Formula, Space group, System, measured, Method, Result
cubic LiCa₄B₃N₆, Im-3m, -, volume 12.86 Å³/atom (diffraction), r2SCAN0, mean atomic volume 12.7 A^3/atom
tetragonal ZnSeO₄, I4₁/a, on the lattice of ZnMoO4, -, DD-RSH-CAM, calculated Eg 5.36 eV